Calculated properties

## intermetallic MgTiRhIn (F-43m)
WC results
V/N: 16.4 Å³/atom

## ordered Si0.5Sn0.5 (Iba2)
r2SCAN results
lowest optical-branch frequency at the BZ center (negative for an imaginary mode): 72.19 1/cm

## ordered In0.4Ga0.6P0.4Sb0.6 (R3m)
LDA results
V/N: 26.6 Å³/atom

## Bi1 Cs2 F5 O1 (I4mm)
r2SCAN results
remark: without LO-TO splitting
highest optical phonon frequency at Γ: 685 1/cm

## intermetallic Mg2ScAu (P4mm)
r2SCAN results
resistivity ρ at 300 K: 17.2 micro-ohm cm

## ordered YSc0.5In0.5N2 (Pmmm)
r2SCAN results
CBM effective mass: 0.26 m0

## CdSnF6 (Fm-3m)
LAK results
formation energy: -2.77 eV per atom

## intermetallic HfPt2Ga (P63/mmc), +1.5% equibiaxial strain in (11-20), other strain components zero
HSE06 results
lowest optical-branch frequency at the BZ center (negative for an imaginary mode): 58.33 1/cm

## cadmium zinc telluride (Cd5ZnTe6) (P3m1)
HSE06 results
calculated VBM–CBM gap: 1.55 eV

## rubidium silver gold sulfide (RbAg2AuS2) (C2/m), under biaxial strain of -0.8% in the (010) plane
PBEsol results
calculated VBM–CBM gap: 1.46 eV

## intermetallic SrAg5 (P6/mmm), under biaxial strain of -1.5% in the (11-20) plane
SCAN+rVV10 results
V/N: 20.9 Å³/atom
lab value: unstrained SrAg5 (P6/mmm): volume = 21.29 Å³/atom (diffraction)

## strontium copper phosphide (SrCuP) (F-43m)
GW (G0W0@r2SCAN) results
calculated VBM–CBM gap: 0.62 eV

## intermetallic NbZn2Ga (P4/mmm), uniaxial strain ε = -0.75% along [100]
PBEsol results
remark: without LO-TO splitting
highest optical phonon frequency at Γ: 257 1/cm

## ordered Cd0.2Zn0.8S0.6Te0.4 (R3m), under biaxial strain of -0.75% in the (11-20) plane
Stillinger-Weber (force field) results
remark: without LO-TO splitting
highest optical phonon frequency at Γ: 444 1/cm

## indium gallium aluminum nitride (In3GaAl2N6) (P3m1)
HSE06 results
lattice parameter along the a axis: 3.325 Å
c lattice constant: 16.34 Å
ρ_calc: 5.862 g/cm^3
mean nearest-neighbour distance: 1.974 Å

## intermetallic TaWMo4 (Cmmm)
r2SCAN results
lowest optical-branch frequency at the BZ center (negative for an imaginary mode): 145.0 1/cm

## Hf2InC MAX phase (P63/mmc)
LDA results
calculated VBM–CBM gap: 0.00 eV
lab value: band gap = 0 eV (211 MAX phase, a metal, no gap)

## InBN2 (P-4m2), +1.5% biaxial strain in the (110) plane, other dimensions held
PET-MAD-S 1.6 (machine-learned potential) results
total energy per atom referenced to zero strain: 7.220 meV/atom
mean in-plane stress (negative in compression): 7.494 GPa

## ordered Sn0.375Ge0.25Si0.375 (P3m1)
HSE06 results
elastic stiffness constant C44: 34.01 GPa
VRH Poisson's ratio: 0.256
theoretical Vickers hardness (H_v, empirical model): 5.476 GPa
v_L (polycrystal): 4.859 km s⁻¹
transverse wave speed c_T in a polycrystalline solid: 2.783 km s⁻¹
elastic-constant Debye temperature T_D: 310.9 K

## wolframite-type InVO4 (P2/c)
PET-OMat-S (machine-learned potential) results
mean phonon thermal conductivity κ_ph at a temperature of 300 K: 5.474 W m⁻¹ K⁻¹
lattice thermal conductivity (κ_xx + κ_yy + κ_zz)/3 at room temperature with one isotope per element: 5.478 W m⁻¹ K⁻¹

## tungsten titanium tantalum carbide (WTi2TaC4) (R3m)
r2SCAN+SOC results
density of states within about 0.2 eV of the Fermi energy: 0.323 states/eV per atom

## La2CuSi (Pmmm)
MACE-MPA-0 (machine-learned potential) results
remark: doubtful: it relaxed to a cell whose proportions differ from the given one's by over 8%
K_0: 47 GPa

## lutetium nitride (Lu3N2) (P-3m1)
mBEEF results
formation energy: -1.49 eV per atom

## silver carbonate (P21/m), at p = 10 GPa
CAM-B3LYP results
calculated direct band gap: 6.118 eV

## scandium indium sulfide (ScInS3) (Cmc21)
LDA results
V/N: 22.1 Å³/atom

## cubic cadmium peroxide
LDA results
V/N: 12.1 Å³/atom

## ordered ZnS0.5Te0.5 (P3m1), under biaxial strain of -1.2% in the (11-20) plane
r2SCAN results
V/N: 23.6 Å³/atom

## intermetallic CoNi5 (P4/mmm), uniaxial strain ε = +1.6% along [110]
MEAM (force field) results
V/N: 11.0 Å³/atom

## potassium palladium selenide (K2Pd3Se4) (Fmmm)
HISS results
CBM effective mass: 0.55 m0

## GaAl3As3Bi (R3m)
PBEsol results
remark: doubtful: the gap is so narrow that the bands may be inverted
CBM effective mass: 0.05 m0

## CsKMgSe2 (I-4m2)
PBEsol results
remark: without LO-TO splitting
highest optical phonon frequency at Γ: 252 1/cm

## Ta3MoV2C6 (P4mm)
HSE06 results
V/N: 10.2 Å³/atom